Computed values

Compound; Symmetry; Case; experimental value; Method; Remark; Result
β-GaSe; P63/mmc; neutral Ga vacancy, 32-atom cell; undoped GaSe (P63/mmc): band gap = 2.0 eV; LDA; -; "calculated largest energy gap near the Fermi level 0.476 eV; calculated energy of the lowest unoccupied state relative to the highest occupied state 0.000 eV"
rocksalt zirconium mononitride (110); Fm-3m, #225; 8.1 Å thin film; -; SevenNet-0 (machine-learned potential); -; surface energy σ 2.12 J/m²
ordered Hg0.4Zn0.6S; Cm, #8; neutral antisite Hg on the Zn sublattice (HgZn) (site 3 of 3), supercell of 30 atoms; -; PBEsol; -; "mean outward displacement of first-shell atoms from the defect site 0.173 Å; maximum host-atom displacement 0.176 Å"
TiTaC2; R-3m; (10-10) surface, 4.5 Å film; -; LDA; -; workfunction 4.19 eV
β-iron monoboride; -; -; formation enthalpy = -17 kcal/mol (298 K); PBE; -; enthalpy of formation -0.36 eV/atom
GeSi2 (010); Imm2, #44; 11.8 Å film with H-terminated surfaces; -; r2SCAN; -; IP 4.73 eV
ZrMoN2; P-6; neutral Mo vacancy (site 2 of 3), 36-atom cell; -; r2SCAN; -; density of electronic states g(E) within roughly 0.4 eV on either side of the Fermi level 0.324 states/eV per atom
IrCuAl2 (110); P4/mmm, #123; 12.6 Å thin film; -; PBE; -; workfunction 4.64 eV
ordered ZnGa0.5Al1.5O4; R-3m, #166; N incorporated on the O sublattice (NO) (next to 2 Al, 1 Ga and 1 Zn), site fraction 1/16; -; LDA; doubtful: it includes the strain energy of another functional's geometry; substitution energy E_sub 5.25 eV
A15 Nb3Ga; Pm-3n, #223; Zr incorporated on the Nb sublattice (ZrNb), site fraction 1/24; -; PBE; -; "length of lattice vector a 5.190 Å; average distance from the impurity site to the 14 nearest atoms 3.051 Å; volume change per atom 0.832 %"
MgCdSTe; R3m; (11-20) surface, 4.3 Å film; -; HSE06; -; calculated lowest direct band-gap energy E_dir 3.475 eV
Ta3Nb4VC8; Cm, #8; -; -; MACE-MPA-0 (machine-learned potential); -; enthalpy of formation -0.21 eV/atom